Simulation summary

With PET-OMat-S (machine-learned potential), we obtain for Ge4Se2SnTe3 in No. 107 an E_f of -0.14 eV/atom.

With PBE+D3(BJ), we obtain for C7Sn in No. 187 an E_f of 2.25 eV/atom.

With PBE+D3(BJ), we obtain for Mg10TlCd in C2 (remark: doubtful: it includes the strain energy of another functional's geometry) an E_f of -0.01 eV/atom.

With revTPSS, we obtain for CuPt-ordered In2AsSb in R3m (remark: doubtful: it includes the strain energy of another functional's geometry) an E_f of -0.06 eV/atom.

With SCAN, we obtain for Ga2PN in Ima2 (Ima2 order) (remark: doubtful: it includes the strain energy of another functional's geometry) an E_f of -0.27 eV/atom.

Calculations on C2SiTi in No. 160 with SevenNet-l3i5 (machine-learned potential) yield an E_f of -0.11 eV/atom.

With PBEsol, we obtain for Si2Sr in No. 191 an E_f of -0.38 eV/atom. Experimentally, Si2Sr (I41/amd) has a formation enthalpy of -120.9 kJ/mol (298 K, Knudsen effusion mass spectrometry and weight loss).

Calculations on ScNiBO4 in Pmc21 with PBE+U yield an E_f of -2.80 eV/atom.